- Ag-Sn-Bi compound AgSn2Bi in Cmcm: r²SCAN+rVV10 calculated energy gap 0.00 eV
- cerium thorium plutonium phosphide CeThPu2P4 in P2/m: DFT-HSE06 calculated energy gap 0.00 eV
- tantalum manganese iron germanide TaMnFeGe in F-43m: DFT-HSE06 calculated energy gap 1.30 eV
- lithium technetium hydride Li4TcH6 in C2/c: DFT-HSE06 calculated energy gap 1.54 eV
- cobalt iron rhodium sulfide CoFeRh4S8 in F-43m: DFT-HSE06 calculated energy gap 1.42 eV
- barium chromium thorium nitride BaCrThN4 in P21/m: DFT-HSE06 calculated energy gap 2.69 eV
- calcium copper fluoride Ca2CuF8 in C2/m: DFT-HSE06 calculated energy gap 1.52 eV
- K2NaCo(NO2)6 in Fm-3: DFT-HSE06 calculated energy gap 4.36 eV
- Cu8SiSe6 in Pmn21: DFT-HSE06 calculated energy gap 1.29 eV; vs measured: Cu8SiSe6 (phase matching PDF 00-039-1200, Pmn21): band gap = 1.33 eV (film, photoluminescence)
- herbertsmithite (Cu3ZnO6H6Cl2): DFT-HSE06 calculated energy gap 3.92 eV
- Ba-Ca compound Ba2Ca in Pnma: DFT-r2SCAN calculated energy gap 0.00 eV
- KTl2TiBr6 in P-1: DFT-HSE06 calculated energy gap 2.36 eV